In the lab, S (orthorhombic S8, Fddd) shows a highest zone-centre phonon of 470 cm⁻¹ (powder, Raman). Calculations on S (#63) with vdW-DF3-opt1 (remark: without LO-TO splitting) yield a maximum zone-center phonon frequency (no LO-TO splitting) of 705 cm^-1.

With vdW-DF2, we obtain for PbGe₈Si₃ (#156) (external pressure of 4 GPa) (remark: without LO-TO splitting) a maximum zone-center phonon frequency (no LO-TO splitting) of 371 cm^-1.

Experiment gives unstrained GeO2 (rutile-type, P42/mnm) a highest zone-centre phonon of 873 cm⁻¹ (300 K, micro-Raman spectroscopy). Calculations on α-PbO2-type GeO₂ ((001)-plane biaxial strain: +1.5%, cell clamped out of plane) with DFT-PBEsol (remark: without LO-TO splitting) yield a maximum zone-center phonon frequency (no LO-TO splitting) of 745 cm^-1.

With optB88-vdW, we obtain for InSbTe₃ (#160) (+4.5% [1-100]/[0001] shear strain) (remark: without LO-TO splitting) a maximum zone-center phonon frequency (no LO-TO splitting) of 158 cm^-1.

With DFT-r2SCAN, we obtain for Cs₂Pd₂PtSe₄ (#69) (remark: without LO-TO splitting) a maximum zone-center phonon frequency (no LO-TO splitting) of 239 cm^-1.

With DFT-PBEsol, we obtain for alpha-TiPd ((100) biaxial strain, ε = -1.2%) (remark: without LO-TO splitting) a maximum zone-center phonon frequency (no LO-TO splitting) of 250 cm^-1.

With DFT-PBEsol, we obtain for LiSb₃O₄Cl₂ (#38) ((100) biaxial strain, ε = +3%) (remark: without LO-TO splitting) a maximum zone-center phonon frequency (no LO-TO splitting) of 556 cm^-1.

Calculations on Cd2Ni3Si (R-3m) with SevenNet-0 (machine-learned potential) (remark: without LO-TO splitting) yield a maximum zone-center phonon frequency (no LO-TO splitting) of 342 cm^-1.

With SevenNet-l3i5 (machine-learned potential), we obtain for TiRh₇ (#225) (remark: without LO-TO splitting) a maximum zone-center phonon frequency (no LO-TO splitting) of 242 cm^-1.

Calculations on Zr₂TiS₃H₃Cl₃ (#8) with HSE06+D3(BJ) (remark: without LO-TO splitting) yield a maximum zone-center phonon frequency (no LO-TO splitting) of 1492 cm^-1.

Calculations on HfNb₂N (#129) with DFT-PBEsol (remark: without LO-TO splitting) yield a maximum zone-center phonon frequency (no LO-TO splitting) of 556 cm^-1.

Calculations on Ba₂AuO₂I (#166) with DFT-r2SCAN (remark: without LO-TO splitting) yield a maximum zone-center phonon frequency (no LO-TO splitting) of 583 cm^-1.

Calculations on LaAuIn2Si (Imm2) with DFT-PBEsol (remark: without LO-TO splitting) yield a maximum zone-center phonon frequency (no LO-TO splitting) of 332 cm^-1.

With DFT-PBEsol, we obtain for CdMg₃Se₄ (#166) (remark: without LO-TO splitting) a maximum zone-center phonon frequency (no LO-TO splitting) of 317 cm^-1.

With DFT-HSE06, we obtain for Sr₂CrNbO₆ (#12) (remark: not the ground state; without LO-TO splitting) a maximum zone-center phonon frequency (no LO-TO splitting) of 857 cm^-1.

With DFT-PBEsol, we obtain for BaMg₂As₂O₈ (#148) (external pressure of 6 GPa) (remark: without LO-TO splitting) a maximum zone-center phonon frequency (no LO-TO splitting) of 899 cm^-1.

Calculations on Mo₃SnS₇Te (#156) with r2SCAN+D3(BJ) (remark: without LO-TO splitting) yield a maximum zone-center phonon frequency (no LO-TO splitting) of 448 cm^-1.

With r2SCAN+D4, we obtain for CsRbCaH₄ (#107) (+4.5% [100]/[001] shear strain) (remark: without LO-TO splitting) a maximum zone-center phonon frequency (no LO-TO splitting) of 1113 cm^-1.

With DFT-PBEsol, we obtain for HfTiGe₂Te₂ (#99) (remark: without LO-TO splitting) a maximum zone-center phonon frequency (no LO-TO splitting) of 273 cm^-1.

With PET-MAD-S 1.6 (machine-learned potential), we obtain for SrZrF6 (P312) (remark: without LO-TO splitting) a maximum zone-center phonon frequency (no LO-TO splitting) of 588 cm^-1.

With DFT-PBEsol, we obtain for Zr₂Ta₂SiGe (#74) ((001)-plane biaxial strain: +2%, cell clamped out of plane) (remark: without LO-TO splitting) a maximum zone-center phonon frequency (no LO-TO splitting) of 334 cm^-1.

Calculations on RhAl₃S₆ (#148) with DFT-PBEsol (remark: without LO-TO splitting) yield a maximum zone-center phonon frequency (no LO-TO splitting) of 398 cm^-1.

With DFT-HSE06, we obtain for VPd₂ (#71) (uniaxial strain ∥ [001]: -1.6%) (remark: without LO-TO splitting) a maximum zone-center phonon frequency (no LO-TO splitting) of 231 cm^-1.

Calculations on In₃BP₄ (#38) with GFN1-xTB (tight binding) (remark: without LO-TO splitting) yield a maximum zone-center phonon frequency (no LO-TO splitting) of 528 cm^-1.

Calculations on In₂B₃P₃As₂ (#160) with PET-OMAD-S (machine-learned potential) (remark: without LO-TO splitting) yield a maximum zone-center phonon frequency (no LO-TO splitting) of 752 cm^-1.

With PET-OMat-S (machine-learned potential), we obtain for InBiO₂ (#194) ((11-20) biaxial strain, ε = -2.4%) (remark: without LO-TO splitting) a maximum zone-center phonon frequency (no LO-TO splitting) of 549 cm^-1.

Calculations on Nb2Fe3Co (R-3m) with HSE03 (remark: doubtful; without LO-TO splitting) yield a maximum zone-center phonon frequency (no LO-TO splitting) of 368 cm^-1.

Calculations on orthorhombic WO₃ (#60) (external pressure of 9 GPa) with DFT-HSE06 (remark: without LO-TO splitting) yield a maximum zone-center phonon frequency (no LO-TO splitting) of 1125 cm^-1.

Calculations on Ag5Pt (Cmmm) (on the lattice of Rh5Pt) with DFT-PBEsol (remark: without LO-TO splitting) yield a maximum zone-center phonon frequency (no LO-TO splitting) of 273 cm^-1.

Calculations on chalcopyrite MgSiP₂ (+1.5% [100]/[001] shear strain) with DFT-PBEsol (remark: without LO-TO splitting) yield a maximum zone-center phonon frequency (no LO-TO splitting) of 481 cm^-1.

Calculations on Mg₃Cd₃S₅Se (#156) with PET-OMAD-S (machine-learned potential) (remark: without LO-TO splitting) yield a maximum zone-center phonon frequency (no LO-TO splitting) of 367 cm^-1.

With MACE-MPA-0 (machine-learned potential), we obtain for ZnPbHg₂SeTe₃ (#25) (remark: without LO-TO splitting) a maximum zone-center phonon frequency (no LO-TO splitting) of 167 cm^-1.